LAK run on 1T-hafnium disulfide in P3̄m1, substitutional I impurity at the S site (IS), -3% (0001) epitaxial strain, dopant fraction 1/18 finished: calculated max. energy gap near EF = 1.145 eV, calculated energy separation between the highest filled and lowest empty states = 0.000 eV [measured: undoped HfS2 (P-3m1): band gap 1.96 eV (indirect)]
rev-vdW-DF2 run on WNbS₄ in P6̄m2 finished: average DOS within approximately ±0.4 eV of the Fermi level = 0.363 states/eV per atom
PBE run on fcc aluminum(111) surface, t_film = 11.7 Å finished: average DOS within approximately ±0.2 eV of the Fermi level = 0.474 states/eV per atom
PBEsol run on PtTiSe₃Te, sheet finished: calculated Eg = 0.00 eV
PBEsol run on Zn7Ag in P-6m2 (remark: doubtful: the cell and its end members may not have kept one structure) finished: ΔE_mix vs. P63/mmc Zn and P63/mmc Ag = -29.31 meV/atom
PBEsol run on RuNi(110) surface in P4/mmm, t_film = 7.2 Å finished: surface formation energy = 2.97 J m⁻²
HSE06 run on SnVS₃Se in P2₁/m finished: maximum local spin moment = 1.413 μB
HSE06@PBE run on SnZrBa₂O₆ in Fm3̄m finished: calculated max. energy gap near EF = 6.062 eV, calculated energy separation between the highest filled and lowest empty states = 6.062 eV [measured: BaZr0.5Sn0.5O3 (alloy, Pm-3m): band gap 4.2 eV (UV-vis diffuse reflectance at room temperature)]
SevenNet-0 (machine-learned potential) run on Si6Ge2CSn3 in Cm (remark: doubtful: it relaxed to a cell whose proportions differ from the given one's by over 8%) finished: bulk modulus K = 55 GPa
PBE run on barium titanate (BaTiO₃) in Pm, neutral Ti vacancy (VTi), 30-atom host supercell (remark: doubtful) finished: cell spin magnetic moment = 4 μB, maximum local spin moment = 0.435 μB
PBEsol run on Na2Zn3Te4 in P-43m, neutral Na interstitial, 36-atom cell (remark: doubtful: the cells may differ in a second way, such as a distortion that only some of them made, so their differences needn't come from the stated change) finished: largest host-atom relaxation distance = 2.545 Å
HSE06 run on zincblende aluminum phosphide in F4̄3m finished: calculated Eg = 2.39 eV [measured: band gap 2.45 eV (zincblende, 298 K, indirect)]
HSE06@PBE run on ZnTl₂GeSe₄ in I4̄2m finished: calculated smallest valence-to-conduction band gap at the same k-point = 0.725 eV
rev-vdW-DF2 run on GeCrTe₃ in R3̄, neutral Cr self-interstitial (Crᵢ), 30-atom host supercell (remark: doubtful: a reported test of magnetic order or of stability may not show what is said of it) finished: largest host-atom relaxation distance = 0.963 Å
PBEsol run on TiHfGe₂Si₂(110) surface in F222, t_film = 4.3 Å finished: average DOS within approximately ±0.2 eV of the Fermi level = 0.490 states/eV per atom
LDA run on rutile HfO2 in P42/mnm, (110) surface, 6.8 Å film finished: IP = 7.83 eV
r2SCAN run on Au₂BrCl in I4₁md finished: me* = 0.38 m_e
PBEsol run on WC-type molybdenum mononitride(112̄0) surface in P6̄m2, t_film = 7.2 Å finished: average DOS within approximately ±0.2 eV of the Fermi level = 0.674 states/eV per atom
PBE run on AlGaB₂N₄(112̄0) surface in P3m1, t_film = 4.3 Å finished: mean nearest-neighbour distance = 1.585 Å, slab thickness between the outermost nuclei = 3.155 Å, smallest interatomic separation = 1.426 Å
WC run on osbornite (titanium nitride), (110) surface plane, t_film = 7.4 Å (remark: doubtful: it includes the strain energy of another functional's geometry) finished: surface formation energy = 3.02 J m⁻²
PBE run on MnNaP(100) surface in P4/nmm, t_film = 9.3 Å (remark: doubtful: it includes the strain energy of another functional's geometry) finished: surface formation energy = 0.94 J m⁻²
PET-OMAD-S (machine-learned potential) run on Au3CuSn4 in C2/m finished: V/N = 21.4 Å³/atom
optB88-vdW run on VNbTa₂Ti₂C₆ in Amm2, neutral C vacancy (Vac_{C}) (site 5 of 6), vs. pure elements, 24 atoms/cell (remark: doubtful: it includes the strain energy of another functional's geometry) finished: defect formation energy = 0.80 eV
RPBE+D3 run on CsCNS, (100) film, approximately 8 Å thick, with Te on the outermost S sites finished: E_vac − E_CBM = 1.56 eV